{"compound": "rock-salt strontium monosulfide", "method": "HSE06@PBE", "theoretical Eg [eV]": 3.5, "expt.": "band gap = 4.1 eV"}
{"compound": "Ba3HfTi2O9", "space_group": "P4/mmm", "system": "at the lattice parameters of Ba3HfZr2O9", "method": "DFT (r2SCAN)", "theoretical Eg [eV]": 1.9}
{"compound": "GaNbC2", "space_group": "P63mc", "method": "PET-OMat-S (machine-learned potential)", "remark": "without LO-TO splitting", "maximum zone-center phonon frequency (no LO-TO splitting) [cm^-1]": 762}
{"compound": "cubic lead hafnium oxide", "space_group": "Pm-3m", "method": "DFT-PBEsol", "electron band mass [m₀]": 0.26}